First-principles data

monoclinic YS2 (yttrium disulfide) (P21/c, monoclinic) by DFT-r2SCAN → formation energy from the elements -1.99 eV atom⁻¹
orthorhombic Mn2VO5 (Pnma, orthorhombic) by DFT-r2SCAN → formation energy from the elements -2.28 eV atom⁻¹
CrHf2O6 (P-1) by r²SCAN+U → formation energy from the elements -3.16 eV atom⁻¹
orthorhombic Ag2HgGeSe2S2 (Pmn21, orthorhombic) by DFT-HSE06 → formation energy from the elements -0.32 eV atom⁻¹
orthorhombic NaLuTi2O6 (Pmn21, orthorhombic) by DFT-r2SCAN → formation energy from the elements -3.30 eV atom⁻¹
orthorhombic Zn2AlO2N (Cmc21, orthorhombic) by DFT-r2SCAN → formation energy from the elements -1.69 eV atom⁻¹
monoclinic ordered ZnGeAs1.5P0.5 (C2, monoclinic) by r²SCAN+rVV10 → formation energy from the elements -0.23 eV atom⁻¹
hexagonal ScHf3Zr2 (P6mm, hexagonal) by DFT-r2SCAN → formation energy from the elements 0.01 eV atom⁻¹
monoclinic ScVO2(TeO3)2 (P21/c, monoclinic) by DFT-HSE06 → formation energy from the elements -1.95 eV atom⁻¹
Sr2TeI2 (R-3m) by HSE06+D3 → formation energy from the elements -1.94 eV atom⁻¹
monoclinic Cu2HgSiTe3Se (Cm, monoclinic) by DFT-HSE06 → formation energy from the elements -0.28 eV atom⁻¹
rhombohedral Sr2Au6Si3 (R-3c, rhombohedral), nonmagnetic calculation by DFT-r2SCAN → formation energy from the elements -0.47 eV atom⁻¹
rhombohedral BiSbTe3 (R3m, rhombohedral) by rev-vdW-DF2 → formation energy from the elements -0.17 eV atom⁻¹
tetragonal Li2ZnSiSe4 (I-4, tetragonal) by r²SCAN+rVV10 → formation energy from the elements -0.97 eV atom⁻¹
monoclinic SnTa2O6 (C2/c, monoclinic) by r²SCAN+rVV10 → formation energy from the elements -2.79 eV atom⁻¹
rhombohedral SrSn3S4 (R-3m, rhombohedral) by r²SCAN+rVV10 → formation energy from the elements -0.91 eV atom⁻¹
orthorhombic Sc2HfSe4 (Cmmm, orthorhombic) by DFT-r2SCAN → formation energy from the elements -1.77 eV atom⁻¹
tetragonal Sc2Mo (I4/mmm, tetragonal) by DFT-PBEsol → formation energy from the elements 0.16 eV atom⁻¹
monoclinic ordered BeGeSb0.5P1.5 (C2, monoclinic) by r²SCAN+rVV10 → formation energy from the elements -0.20 eV atom⁻¹
tetragonal Hf2NbIn (P4/mmm, tetragonal) by DFT-r2SCAN → formation energy from the elements -0.18 eV atom⁻¹
HgCd3O4 (Pmn21) by DFT-r2SCAN → formation energy from the elements -0.94 eV atom⁻¹
orthorhombic Mg2HgS3 (Fdd2, orthorhombic) by DFT-r2SCAN → formation energy from the elements -1.17 eV atom⁻¹
cubic Ca6Al7O16 (C12A7 electride) (I-43d, cubic) by DFT-r2SCAN → formation energy from the elements -3.27 eV atom⁻¹
tetragonal CaPr2Si2 (P4/mbm, tetragonal) by DFT-r2SCAN → formation energy from the elements -0.73 eV atom⁻¹
Ca3Mo2O9 (C2/c) by DFT-HSE06 → formation energy from the elements -2.52 eV atom⁻¹
L10 FePt (P4/mmm) by DFT-r2SCAN → formation energy from the elements -0.34 eV atom⁻¹ [expt.: formation enthalpy -45.9 kJ/mol (give or take 0.02)]
orthorhombic GaTaO4 (gallium tantalate) (Cmmm, orthorhombic), nonmagnetic calculation by DFT-r2SCAN → formation energy from the elements -2.66 eV atom⁻¹
trigonal Ga4Al2O9 (P-3c1, trigonal) by DFT-r2SCAN → formation energy from the elements -2.47 eV atom⁻¹
tetragonal CaAgGa6 (P4/mmm, tetragonal) by DFT-r2SCAN → formation energy from the elements -0.25 eV atom⁻¹
scheelite-type barium molybdate by B3LYP → formation energy from the elements -2.79 eV atom⁻¹ [expt.: formation enthalpy -370 kcal/mol (298 K)]
Sc3SbO7 (P21) by DFT-HSE06 → formation energy from the elements -2.96 eV atom⁻¹
hexagonal Ca2Co12P7 (P-6, hexagonal) by DFT-r2SCAN → formation energy from the elements -0.63 eV atom⁻¹